| crystal | space group | case | theory | remark | net magnetization [μ_B/atom] | lab value |
|---|---|---|---|---|---|---|
| Al3AgMn2 | P4/mmm | - | r²SCAN | - | 0.88 | - |
| VTi3S8 | Immm | - | r²SCAN | - | 0.08 | - |
| PVS4 | C2/m | 2D form, 2L | r2SCAN+D3(BJ) | - | 0.33 | - |
| Ga3AlInIrNd | Fmmm | - | PBEsol | not the ground state | 0.48 | - |
| NiRb3O2 | P42/mnm | (100) face, 9.3-Å-thick slab | HSE06 | - | 0.17 | - |
| MoZr3O8 | C222 | - | r²SCAN | - | 0.17 | - |
| CuUGe | P-6m2 | - | r²SCAN | - | 0.99 | - |
| ZrCr2S4 | C2/m | - | LDA+SOC | - | 0.80 | - |
| Co2Ir | P-6m2 | (11-20) face, 7.8-Å-thick slab | PBEsol | not the ground state | 1.25 | - |
| EuGa4 | I4/mmm | - | HSE06 | - | 1.40 | saturation moment per atom 1.4 μB (BaAl4-type tetragonal, single crystal, in a saturating field, 2 K, isothermal magnetisation) |
| NiCs2Cl5 | I4mm | (100) face, 10.8-Å-thick slab | HISS | - | 0.12 | - |
| FeCo3 | R-3m | (11-20) surface, 3.7 Å film | r²SCAN | - | 2.20 | - |
| Fe10Si | C2/m | (100) face, 5.0-Å-thick slab | HSE06 | - | 2.77 | - |
| CuCa2F8 | C2/m | (100) face, 8.9-Å-thick slab | r2SCAN+SOC | - | 0.09 | - |
| TiMn2O6 | P-31m | (10-10) surface, 4.1 Å film | PBEsol | not the ground state | 0.44 | - |
| Ni8Co2MnFe | P-31m | - | LDA | - | 1.09 | - |